At the HSEsol level, VTeSe in P2/m (remark: doubtful: it includes the strain energy of another functional's geometry) shows an alloy formation enthalpy from the P-3m1 parent compounds VTe2 and VSe2 of -11.47 meV per atom.

According to HSE, NbTaBaF6 in P312 has an average volume per atom of 15 Å3/atom.

According to HSE, In4TiSc3 in I4/mmm has a theoretical bandgap energy of 0.0 eV.

According to HSE, CdZn3Se4 in Amm2 has a lowest Γ-point phonon frequency excluding acoustic modes (imaginary reported as negative) of 22.74 cm^-1.

According to GGA-PBEsol, LiF in Fm-3m has an average volume per atom of 8 Å3/atom. Experiment gives it a volume of 8.17 Å³/atom (diffraction).

According to r²SCAN, CsKCd2OSe2 in Cm has a directional harmonic mean hole mass ⟨1/mh*⟩⁻¹ of 0.739 m_0, a highest Γ-point phonon frequency of the simulation cell of 565.9 cm^-1 and an alloy formation enthalpy from the C2/m parent compounds Cs2Cd2OSe2 and K2Cd2OSe2 of 8.856 meV per atom.

At the PBE0 level, kawazulite (Bi2Te2Se) shows a theoretical lowest direct band-gap energy E_dir of 1.194 eV. Measurements on Bi2Te2Se (R-3m) find a band gap of 0.3 eV (n-type).

At the HSE level, Al4Zn3Ca in P4/mmm shows a DOS near EF (about ±0.2 eV) of 0.306 states/eV per atom.

At the HSE03 level, Sn2Ge5Si in R3m shows a theoretical bandgap energy of 0.0 eV.

According to PET-MAD-S 1.6 (machine-learned potential), Ga2Cu3ScO6 in P-3m1 (remark: without LO-TO splitting) has a top zone-centre optical mode of 749 cm^-1.

At the r²SCAN level, I4BrCl in P1 (remark: doubtful: it includes the strain energy of another functional's geometry) shows an alloy formation enthalpy from the P1 parent compounds I2Br and I2Cl of 1.258 meV per atom.

At the B1WC level, LuLiC2O6 in R-3 shows a theoretical bandgap energy of 6.2 eV.

According to HSE, Ni2CoFe in P4/mmm has a DOS near EF (about ±0.2 eV) of 0.311 states/eV per atom, a spin polarization around the Fermi energy of -49.43 % and a maximum site-projected spin moment of 3.376 μ_B.

At the PBEsol+D3(BJ) level, ZnAgCuGeS4 in I-4 shows an electron band mass of 0.12 m_0.

According to LDA, HgCdSTe in Pmm2 has a lowest Γ-point phonon frequency excluding acoustic modes (imaginary reported as negative) of 13.44 cm^-1.

According to GGA-PBEsol, CuYP2 in I-4m2 has a direction-averaged ρλ of 25.55 10⁻¹⁶ Ω m², a resistivity–mean free path product in the basal plane of 24.39 10⁻¹⁶ Ω m², a ρλ along the c-axis of 28.25 10⁻¹⁶ Ω m², a Poisson's ratio (Voigt–Reuss–Hill average) of 0.248, a longitudinal wave velocity of the polycrystalline aggregate of 6.177 km/s and a vt (polycrystal) of 3.575 km/s.

At the r²SCAN level, PbSnHfBa3O9 in P3m1 shows an average volume per atom of 15 Å3/atom.

According to r²SCAN, Ti4AlO2S in P-6m2 has a volumetric mass density of 4.711 g/cc, an avg. NN distance rNN of 2.270 Å, an a-axis lattice constant of 2.974 Å, a lattice constant c of 13.00 Å and an average nearest-neighbor distance at the 6-coordinate O site of 2.167 Å.

According to GGA-PBEsol, Zn4MgS3Se2 in R3m (+1.2% axial strain in the [1-100] direction) has an average volume per atom of 21 Å3/atom.

At the HSE level, InYS2 in R3m shows a theoretical lowest direct band-gap energy E_dir of 2.637 eV.

According to r²SCAN, BiLaLi2Te4 in P2/m has an electron band mass of 0.28 m_0.

According to RS-DDH, Al4AsSb3 in P-4m2 (+1% axial strain in the [100] direction) has a theoretical lowest direct band-gap energy E_dir of 1.350 eV.

According to GGA-PBEsol, In2YNaBr6 in R3 has an incompressibility of 16 GPa.

According to GGA-PBEsol, IrHf2 in P4/mmm has a single-crystal elastic constant C33 of 207.6 GPa, a single-crystal elastic constant C44 of 81.27 GPa, a ħω_p (directional average) of 4.306 eV, a basal-plane Drude plasma energy ħω_p of 4.738 eV, an unscreened plasma frequency along c of 3.275 eV and a direction-averaged ρλ of 11.54 10⁻¹⁶ Ω m².